DFT results

GGA-PBEsol predicts that BaAg2VS4 in No. 23 (remark: without LO-TO splitting) has a highest zone-center phonon frequency of 420 cm⁻¹.
GGA-PBEsol gives Sc3HfC2S2 in No. 156 a lowest optical phonon at the zone centre (negative if imaginary) of 97.77 cm⁻¹.
HSE gives an atomically thin sheet of Pt2STe3 an ionization potential of 5.04 eV.
r²SCAN predicts that Bi replacing Ti in Ti2GaC MAX phase (1 in 16) has a density of states within about 0.4 eV of the Fermi level of 0.375 states/eV per atom.
vdW-DF-cx gives an atomically thin sheet of SiSe in No. 36 (1 layer) a hole mass (harmonic mean over directions) of 1.905 m_e.
HSE predicts that the (11-20) surface plane of RbFeO6I in No. 149 (5.0 Å film) has a calculated band gap of 3.25 eV.
PBEsol+DMFT gives a (100) slab of CuFeSb (about 8 Å thick, with Ag for the outermost Cu) a largest lasting moment of a d shell in the paramagnet of 2.075 μB and a largest instantaneous moment of a d shell of 2.421 μB.
In the lab, InSe (P63/mmc) shows a band gap of 1.34 eV (single crystal, 17 K, optical absorption edge). rev-vdW-DF2 gives beta-InSe in P63/mmc a calculated widest gap near the Fermi level of 0.221 eV and a calculated gap between filled and empty levels of 0.221 eV.
MGGAC gives a neutral vacancy on the Sb sublattice in Zr6IrSb2 in No. 157 (27-atom cell) a density of states within about 0.4 eV of the Fermi level of 0.842 states/eV per atom.
r²SCAN predicts that a neutral vacancy on the Nb sublattice (site 2 of 2) in HfTa3Nb2N6 in No. 156 (48-atom cell) has a density of states within about 0.4 eV of the Fermi level of 0.264 states/eV per atom.
r²SCAN gives the (100) surface plane of Cs2CuAuBr6 in No. 139 (7.5 Å film) an electron affinity of 5.12 eV.
When PtSi (Pnma) is measured, the volume is 14.95 Å³/atom (diffraction). GGA-PBEsol predicts that PtSi in I4/mcm has a volume of 19.5 Å³ per atom.
r²SCAN gives the (100) surface plane of Sc2AlN3 in No. 11 (16.0 Å film) a surface energy of 3.77 J/m².
HSE predicts that YAlSi2 in No. 164 (remark: doubtful: it includes the strain energy of another functional's geometry) has a formation energy of -0.49 eV per atom.
HSE gives the (10-11) surface plane of MgBe2N2 in No. 164 (9.1 Å film) an electron affinity of 0.96 eV.
PET-OMat-S (machine-learned potential) gives Br replacing Mg in pyrite-type MgO2 (1 in 8) a substitution energy of 9.07 eV.
HISS predicts that the (010) surface plane of ZrTi2GeO8 in No. 35 (9.9 Å film) has a calculated smallest direct gap of 3.403 eV.
HISS predicts that the (11-20) surface of FeCo7 in P-6m2 (6.1 Å film) has a calculated band gap of 0.00 eV.
r2SCAN+SOC gives Sr replacing Ca in CaRuZn in No. 12 (1 in 12) (remark: doubtful: it includes the strain energy of another functional's geometry) a substitution energy of 0.63 eV.
r²SCAN gives Zn replacing Cu in CuSbTe in No. 62 (1 in 8) a lattice constant a of 13.05 Å, a lattice constant b of 4.362 Å, a lattice constant c of 6.099 Å, a mean distance from the doped site to its 4 nearest neighbours of 2.659 Å and a change in volume per atom of 1.878 %.
HISS predicts that the (100) surface of GaAl4PSb4 in Imm2 (4.3 Å film) (remark: doubtful: it includes the strain energy of another functional's geometry) has a surface energy of 0.55 J/m².
SevenNet-l3i5 (machine-learned potential) gives a neutral O interstitial in YRh3Cu2 in No. 191 (36-atom cell, from the pure elements) a formation energy of -1.31 eV.
r²SCAN predicts that the (110) surface plane of Hf2RuZn in No. 123 (9.1 Å film) has a work function of 4.27 eV.
HSE gives beta-MoSi2 in No. 180 a median energy of the optical transitions of 3.968 eV.